LDA predicts that the point defect Pb_In (next to 2 Ir) in BaIrIn4 [Pmma] (on 1 of 16 sublattice sites) (remark: doubtful: it includes the strain energy of another functional's geometry) has a substitution energy of 0.71 eV.
r2SCAN predicts that the (11-20) surface plane of Sr2CdO3 [P-3m1] (10.6 Å thick film) has a calculated energy gap of 2.00 eV.
r2SCAN+SOC gives the (100) surface plane of α-TiAu (8.3 Å thick film) an E_surf of 2.06 J/m².
DSH predicts that Rb2CaCdF6 [Fm-3m] has a calculated largest spacing between adjacent energy levels near the Fermi level of 11.04 eV and a calculated energy separation between the highest filled and lowest empty states of 11.04 eV.
PBEsol predicts that the point defect As_Sb in CaFe4Sb12 skutterudite (on 1 of 24 sublattice sites) has a lattice parameter a of 9.032 angstrom, a mean dopant-site bond length (CN = 2) of 2.375 angstrom and a ΔV_atom/V_atom of -1.031 %.
optPBE-vdW predicts that TaNb3Ru4 [I4/mmm] (remark: doubtful: the cell and its end members may not have kept one structure) has a ΔE_mix vs. P4/mmm TaRu and P4/mmm NbRu of -0.412 meV atom⁻¹.
PBEsol predicts that Nb2PtNi [P4/mmm] has a density of states within about 0.4 eV of the Fermi energy of 0.728 states/eV per atom.
PET-MAD-S 1.6 (machine-learned potential) predicts that the point defect Hg_Au (next to 7 Au and 3 In) in Au7In3 [P-3c1] (on 1 of 42 sublattice sites) has a substitution energy of 0.27 eV.
r2SCAN+SOC predicts that the (010) surface plane of YSc2PtGa3Ge2 [Amm2] (17.8 Å thick film) has a density of states within about 0.2 eV of the Fermi energy of 0.320 states/eV per atom.
r2SCAN gives the (100) surface of Sr2MnO3F [P4/nmm] (9.5 Å film) (remark: not the ground state) a mean NN distance of 2.149 angstrom, a film thickness t from the outermost nuclear positions of 7.957 angstrom and a shortest interatomic distance d_min of 1.801 angstrom.
rVV10 gives InGaSe3 [C2/m] (remark: doubtful: the gap is so narrow that the bands may be crossed or inverted) a calculated minimum direct band gap of 0.145 eV.
PBEsol predicts that the point defect Pd_Pt in Ba3PtAs4 [C2/m] (on 1 of 5 sublattice sites) has a substitution energy of 0.12 eV.
r2SCAN+rVV10 predicts that AA-stacked graphite (C) has a lattice parameter a of 2.457 angstrom and a lattice parameter c of 3.540 angstrom.
r2SCAN predicts that NiSnSb2 [P3m1] (remark: doubtful: it includes the strain energy of another functional's geometry) has a formation enthalpy of 0.11 eV per atom.
SevenNet-0 (machine-learned potential) predicts that MnCoFe6Pt2Ni6 [Cm] has a formation enthalpy of -0.01 eV per atom.
r2SCAN+D3(BJ)-ATM predicts that the (110) surface plane of Ti8C3N2 [C2/m] (15.4 Å thick film) has an E_surf of 2.81 J/m².
PET-OMat-S (machine-learned potential) predicts that Hf2Co4Ga3 [C2/m] has a shear modulus (VRH average) of 62.77 GPa, an E_Hill of 164.2 GPa, an isotropic Poisson ratio (VRH) of 0.308, a longitudinal sound speed in the polycrystalline material of 4.654 km/s, a polycrystalline shear wave velocity of 2.450 km/s and an elastic Debye temperature θD of 337.2 K.
r2SCAN predicts that the (11-20) surface plane of IrCo3Ni2 [P3m1] (7.7 Å thick film) has a WF of 4.46 eV.
r2SCAN+D3(BJ) predicts that a sheet of ThSe2Cl2 [C2/m] (3 layers thick) has an electron effective mass m* of 1.45 m_0.
BEEF-vdW predicts that Pd2B [Pnnm] has a density of states within about 0.4 eV of the Fermi energy of 0.269 states/eV per atom.
PBEsol gives the (010) surface plane of Cd3Zn2Te5 [Cm] (6.7 Å thick film) a calculated energy gap of 1.58 eV. Experimentally, Zn0.40Cd0.60Te (alloy, F-43m) has a band gap of 1.84 eV (film, 4.5 K, exciton photoluminescence plus binding energy).
r2SCAN+D4 gives a sheet of CuSO4 [P2_1/m] (3 layers thick) (remark: not the ground state) a conduction band minimum below the vacuum level of 6.60 eV.
HSE06 predicts that the (010) surface plane of KTl2Br3 [Immm] (6.5 Å thick film) has a calculated energy gap of 4.16 eV.
r2SCAN+D3(BJ)-ATM predicts that Au2CuSn4 [C2/m] has a density of states within about 0.4 eV of the Fermi energy of 0.366 states/eV per atom.
HSE06 predicts that the (11-20) surface of AuIn2SnBi [P3m1] (9.0 Å film) has a calculated energy gap of 0.00 eV.
HSE06 gives the (10-10) surface plane of CsNiI3 [P6_3/mmc] (13.7 Å thick film) (remark: not the ground state) a maximum spin magnetic moment on a single atom of 1.565 Bohr magnetons.
r2SCAN+SOC predicts that the point defect Sc_Nb (site 4 of 4) in Nb15Rh [Pm-3m] (on 1 of 30 sublattice sites) (remark: doubtful: it includes the strain energy of another functional's geometry) has a substitution energy of 0.59 eV.
rVV10 predicts that the point defect P_Se (site 3 of 8) in Zr2SnPtSe8 [P3m1] (on 1 of 32 sublattice sites) has a density of states within about 0.4 eV of the Fermi energy of 0.181 states/eV per atom.
PBEsol gives the (100) surface of Rh2Pt5 [C2/m] (8.6 Å film) a density of states within about 0.2 eV of the Fermi energy of 1.783 states/eV per atom.
PBEsol predicts that the point defect C_O in rhombohedral CdSnO3 (on 1 of 24 sublattice sites) has a substitution energy of 7.64 eV.
LDA gives FrTl2Cl3 [I4/mmm] a calculated largest spacing between adjacent energy levels near the Fermi level of 2.948 eV and a calculated energy separation between the highest filled and lowest empty states of 2.948 eV.
SevenNet-l3i5 (machine-learned potential) gives La4Ni5PtMn2Si8 [I-42m] a polycrystalline shear wave velocity of 2.462 km/s and an elastic Debye temperature θD of 322.3 K.